First-principles data

- příbramite (CuSbSe2) in Pnma: r2SCAN+D4 calculated min. direct gap 0.81 eV
- LiNbWO6 in R3: r²SCAN volumetric mass density 5.99 g/cm³
- Bi2IBr in C2/m: r2SCAN+rVV10 V/N 37.9 Å3/atom
- BeB2C2 in Pbcn: HSE06 calculated min. direct gap 2.17 eV
- LiBiS2 in P4/nmm: r2SCAN+rVV10 enthalpy of formation -0.79 eV atom⁻¹
- Sc4GeAs3 in Pm-3m: r²SCAN magnetization M 0.00 Bohr magnetons per atom
- SrNbO2N in I4cm: HSE06 calculated min. direct gap 2.77 eV [observed: SrNbO2N (perovskite, I4/mcm): band gap = 1.8 eV (powder, UV-vis diffuse reflectance spectroscopy)]
- RbK3Nb3SbO12 in R-3m: r²SCAN V/N 14.9 Å3/atom
- Ag5GaO2 in P-3m1: PBEsol with the coupling to phonons electronic heat capacity coefficient γ_el 3.69 mJ/(mol K²)
- CsTaI6 in R-3: r²SCAN magnetization M 0.00 Bohr magnetons per atom
- LiPaP2 in P21/c: r2SCAN+rVV10 V/N 19.1 Å3/atom
- NaTmTl2 in Fm-3m: r²SCAN V/N 25.6 Å3/atom
- Pb2AcF7 in R3m, temperature: 300: self-consistent phonons (a learned potential corrected by PBEsol, on DFT's structure as the potential relaxed it when warm) static frequency of the softest superlattice mode at room temperature from SCPH using an interatomic potential corrected to PBEsol -61 cm⁻¹, static SCPH frequency of the lowest Γ-point optical mode at room temperature with a PBEsol-corrected potential 28 cm⁻¹, static SCPH frequency of the lowest Γ-point optical mode (when that mode is polar) at room temperature with a PBEsol-corrected potential 28 cm⁻¹, degree of anharmonicity σ at room temperature from SCPH, as relaxed with a machine-learning potential corrected to PBEsol 0.44, V(300 K) from SCPH with a PBEsol-corrected MLIP 16.42 Å3/atom
- zinc hexathiohypodiphosphate in C2/m: r2SCAN, of the electrons alone, at long wavelengths optical anisotropy Δn 0.566, index of refraction 2.451
- RbB5C in P4mm: GW (G0W0 from r2SCAN) calculated bandgap energy 2.00 eV
- thallous triiodide in C2/m: r2SCAN, of the electrons alone, at long wavelengths index of refraction 2.937, optical anisotropy Δn 2.313